Simulation summary

Calculations on Hf3SSe5 (space group P3m1) with GW (G0W0 from PBE) yield a theoretical smallest direct gap of 2.035 eV.
Calculations on K2AgInCl6 (space group Fm-3m, cubic) with HSE06@PBE yield a theoretical Eg of 2.23 eV.
Calculations on Rb2K3Cl5 (space group C2/m) (+2.4% biaxial strain in the (010) plane) with WC yield a CBM effective mass of 0.39 m₀.
Calculations on ilmenite-type magnesium metastannate with GGA-PBE yield a theoretical smallest direct gap of 3.072 eV.
Calculations on Al3P2As (space group C222, orthorhombic) (+0.8% biaxial strain parallel to (001)) with GGA-PBEsol yield an E_strain of 0.959 meV atom⁻¹ and a mean biaxial stress (tension positive) of 0.930 GPa.
Calculations on NaInClBr (space group Amm2, orthorhombic) with rev-vdW-DF2 yield a harmonic average of the effective mass of holes over crystal directions of 0.635 m₀.
Calculations on W4Se3Te5 (space group P3m1, trigonal) with GGA-PBE yield a CBM effective mass of 0.50 m₀.
Calculations on Sc3Zn (space group Pm-3m) with rev-vdW-DF2 (remark: without LO-TO splitting) yield a highest Γ-point phonon frequency of 265 cm^-1.
With GGA-PBEsol, we obtain for CdMnZnS3 (space group Imm2) a magnetization M of 0.00 Bohr magnetons per atom.
With HSE06@PBE, we obtain for Ruddlesden-Popper strontium orthostannate (space group I4/mmm, tetragonal) (biaxially strained by +2.4% in the (100) plane, cell otherwise fixed) a theoretical smallest direct gap of 4.426 eV. In the lab, unstrained Sr2SnO4 (Cmce) shows an optical gap of 4.6 eV (roughly, at an unstated temperature, by optical absorption).
With GGA-PBEsol, we obtain for HgBa2CuO4 (space group P4/mmm, tetragonal) (uniaxial strain ε = +0.5% along [100]) a DOS within ~0.2 eV of EF of 0.089 states/eV per atom and an E_strain of 0.130 meV atom⁻¹.
With GGA-PBEsol, we obtain for lead titanium oxide (space group Amm2, orthorhombic) (fixed PbZrO3 cell) a mean NN distance of 1.970 angstrom and an average Ti-site bond length (6 nearest neighbors) of 2.108 angstrom.
With GGA-PBEsol, we obtain for yttrium(III) oxide (space group R-3, rhombohedral) (pressure: 2 GPa) a relative enthalpy ΔH vs. the R-3c polymorph of 69.17 meV atom⁻¹.
Calculations on Hf2PtSe4Te2 (space group P3m1) with rev-vdW-DF2 yield a DOS within ~0.2 eV of EF of 0.191 states/eV per atom.
With GGA-PBE, we obtain for TaCr2 (space group P6_3/mmc, hexagonal) (pressure: 15 GPa) a DOS within ~0.4 eV of EF of 0.920 states/eV per atom.
Calculations on 4H-SiC (space group P63mc) (started as P63mc (form 1)) with r²SCAN yield a theoretical smallest direct gap of 3.778 eV. When SiC (3C, F-43m) is measured, the smallest direct gap is 6.0 eV (298 K).
Calculations on Cr3Fe3GaBi (space group Pm) (-4.5% uniaxial strain along [100]) with GGA-PBEsol (remark: doubtful) yield a lattice parameter a of 5.067 angstrom, a lattice constant b of 4.156 angstrom, a lattice parameter c of 5.352 angstrom, a theoretical density of 9.628 g/cm³, a mean NN distance of 2.402 angstrom and a shortest Fe–X distance (X in the first shell) of 2.276 angstrom.
With PBE+D3(BJ), we obtain for Sn4S5Se3 (space group Pm, monoclinic) (Pm-ordered, unlike-pair fraction 33%) a theoretical Eg of 0.44 eV. Experiment gives SnS1.25Se0.75 (alloy, P-3m1) an optical gap of 1.71 eV (300 K, piezoreflectance).
Calculations on galena (PbS) (space group Fm-3m) with GGA-PBEsol yield an isotropic Poisson ratio (VRH) of 0.268, a longitudinal sound velocity vl (polycrystalline) of 3.676 km/s, a polycrystalline shear wave velocity of 2.071 km/s and an elastic Debye temperature θD of 232.4 K. Measurements on it find a Poisson's ratio of 0.27 (polycrystal), a longitudinal speed of sound of 3460 m/s (NaCl type), a transverse speed of sound of 2.05 km/s (from the shear modulus and density) and a Debye temperature of 225 K (cubic NaCl, calorimetric, 3-D Debye fit to heat capacity, 50 K to room temperature).
Calculations on L12 LuAl3 (-1% biaxial strain parallel to (001)) with PET-OMAD-S (machine-learned potential) yield a V/N of 17.7 Å^3/atom.
With GGA-PBE, we obtain for Nb2CrSi6 (space group C222, orthorhombic) a DOS within ~0.2 eV of EF of 0.423 states/eV per atom.
Calculations on a two-dimensional structure of Pt4S5Te2Se (fixed Sn4S5Te2Se cell) with GGA-PBE yield a theoretical smallest direct gap of 1.065 eV.
Calculations on HfGe3O8 (space group Immm, orthorhombic) with HSE yield a theoretical Eg of 3.09 eV.
Calculations on YBiSc8Ga2N12 (space group C2/m, monoclinic) with r²SCAN yield a V/N of 11.9 Å^3/atom.
Calculations on rutile titania (space group P4_2/mnm, tetragonal) with PW91 yield a lowest q = 0 optical phonon frequency ν_opt (minus sign if imaginary) of -56.92 cm^-1.
With GGA-PBEsol, we obtain for a sheet of Pb2SSe (+2% biaxial strain in its plane) a theoretical Eg of 1.35 eV.
Calculations on rock-salt silver monofluoride with GGA-PBE yield an average band velocity magnitude at EF of 2.005 10⁵ m/s.
With GLLB-SC, we obtain for Ta2O5 (space group Pmmn) (+1.5% uniaxial strain along [001]) (remark: doubtful) a harmonic average of the effective mass of holes over crystal directions of 2.350 m₀.
With GGA-PBEsol, we obtain for GeSi5 (space group P3m1, trigonal) (pressure: 1 GPa) a V/N of 20.3 Å^3/atom.
With MACE-MPA-0 (machine-learned potential), we obtain for IrCoNi2Si4 (space group Pm, monoclinic) (remark: without LO-TO splitting) a highest Γ-point phonon frequency of 395 cm^-1.
Calculations on BaSrHf2O6 (space group P4/mmm) (at 4.5 GPa) with TPSS yield a theoretical Eg of 3.94 eV.
Calculations on lithium nickelate (space group P4/mmm, tetragonal) with GGA-PBEsol yield a V/N of 7.7 Å^3/atom.